Calculated properties

r2SCAN run on Ru3NiAl4 (Pmmm), Co substituting for Ni, 1 in 4 finished: density of states within about 0.4 eV of the Fermi level = 0.593 states/eV per atom
optPBE-vdW run on hexagonal Ti₄C₂AsP (P6̄m2), neutral native Ti interstitial, 32-atom cell, from the pure elements (remark: doubtful: it includes the strain energy of another functional's geometry) finished: formation energy = 4.00 eV
r2SCAN run on rhombohedral Y₈GeAs₃Te₃ (R3̄m), neutral H in an interstitial position, 30-atom cell finished: largest shift of a host atom = 0.143 Å
PBEsol run on monoclinic Zr₄CO (P2/m), neutral native C interstitial, 24-atom cell, from the pure elements finished: formation energy = -1.92 eV
r2SCAN run on orthorhombic TiPtSi₂ (Pmn2₁), Ga-on-Si substitution (next to 4 Pt, 3 Si and 3 Ti), 1 in 16 finished: substitution energy = -0.37 eV
PBEsol+DMFT run on cubic Pd₃CuO (Pm3̄m) finished: largest lasting moment of a d shell in the paramagnet = 0.091 μB, largest instantaneous moment of a d shell = 0.805 μB, mass enhancement of the quasiparticles = 1.177
r²SCAN-L run on tetragonal NbNiGe (I4/mmm) finished: calculated band gap = 0.00 eV
HSE06 run on CsCl-type PdIn, Al-on-Pd substitution, 1 in 16 (remark: doubtful) finished: substitution energy = 2.09 eV
HSE06 run on Sr2V2O7 (C2/m), (110) surface, 11.8 Å film finished: calculated smallest direct gap = 5.134 eV [measured: bulk Sr2V2O7 (P-1): band gap 2.97 eV (powder, UV-visible absorption edge)]
HSE06 run on monoclinic ZnSbTe₂Cl (C2/m) finished: density = 5.370 g/cm³, mean distance to the nearest neighbour = 2.743 Å, lattice constant a = 14.06 Å, lattice constant b = 4.055 Å, lattice constant c = 10.38 Å, β of the conventional cell = 93.31 °
r2SCAN run on tetragonal dizirconium silicide (Zr₂Si) (I4/mcm), vanadium-on-Zr substitution, 1 in 16 finished: substitution energy = 1.22 eV
PBEsol run on Ti4NbGa3 (I4/mcm), (101) surface, 11.2 Å film finished: density of states within about 0.2 eV of the Fermi level = 1.148 states/eV per atom, spin polarisation near the Fermi level = -5.66 %, largest spin moment on one atom = 0.587 μB
HSE06 run on Sr2Pt3InGe4 (P-4m2), neutral Pt-on-Ge antisite (site 2 of 3), 30-atom cell finished: density of states within about 0.4 eV of the Fermi level = 0.342 states/eV per atom
PBEsol run on trigonal Ru₂Rh(0001) surface (P3̄m1), 12.8 Å film finished: density of states within about 0.2 eV of the Fermi level = 1.244 states/eV per atom
SOGGA run on tetragonal Fe₄Co₃PtNi₂ (P4mm) (remark: doubtful: it includes the strain energy of another functional's geometry) finished: formation energy = 0.00 eV per atom
PBEsol run on Co3Cu2Al8 (Cmmm) finished: formation energy = -0.36 eV per atom
r2SCAN run on tetragonal ScCoAl₅ (P4/mmm) finished: lattice constant a = 4.103 Å, lattice constant c = 6.629 Å
r2SCAN run on trigonal Pb₂SnSe₂Te (P3m1) finished: lattice constant a = 4.412 Å, lattice constant c = 10.86 Å
HSE06 run on monoclinic In₅Ga₃N₈ (Pm), Al-on-In substitution (site 3 of 5), 1 in 10 finished: calculated widest gap near the Fermi level = 1.505 eV, calculated gap between filled and empty levels = 1.505 eV
r2SCAN run on monoclinic Pb₂CdSnTe₄ (P2/m) finished: formation energy = -0.41 eV per atom
HSEsol run on CdHg4Se3Te2 (Imm2), (100) surface, 8.9 Å film finished: calculated smallest direct gap = 1.219 eV
PBEsol run on MgZnHf4O10 (Amm2) finished: mean electron effective mass = 0.52 electron masses
r2SCAN run on tetragonal Pd₅SnSe (P4/mmm), Ge-on-Sn substitution, 1 in 4 finished: lattice constant a = 4.099 Å, lattice constant c = 6.894 Å, mean distance from the doped site to its 12 nearest neighbours = 2.787 Å, change in volume per atom = -0.846 %
HISS run on monoclinic HfZr₂TiS₈ (Pm), sheet, 1 layer finished: calculated band gap = 1.99 eV
HSE06 run on tetragonal Mg₂InGa (P4/mmm) finished: density of states within about 0.4 eV of the Fermi level = 0.342 states/eV per atom
GAM run on monoclinic Pd₈Au₃ (C2/m), Li-on-Au substitution (next to 12 Pd), 1 in 9 finished: density of states within about 0.4 eV of the Fermi level = 1.392 states/eV per atom
HSE06 run on tetragonal SrY₃Zn₄ (P4/mmm), neutral vacancy on the Y sublattice (site 2 of 3), 32-atom cell, from the pure elements (remark: doubtful: it includes the strain energy of another functional's geometry) finished: formation energy = 2.02 eV
optB88-vdW run on cubic CaNi₃O₄ (Pm3̄n) finished: density of states within about 0.4 eV of the Fermi level = 0.359 states/eV per atom
HISS run on rhombohedral FeNi₆(101̄1) surface (R3̄), 12.3 Å film (remark: doubtful) finished: work function = 4.15 eV
PBEsol+DMFT run on rhombohedral Na₃CrH₆ (R3̄) finished: largest lasting moment of a d shell in the paramagnet = 3.281 μB, largest instantaneous moment of a d shell = 3.458 μB
HSE06 run on tetragonal LaTaGe(100) surface (P4/nmm), 10.1 Å film finished: density of states within about 0.2 eV of the Fermi level = 0.671 states/eV per atom
LDA run on monoclinic PbGe₂Br₆ (C2/m), sheet, 2 layers finished: mean electron effective mass = 0.29 electron masses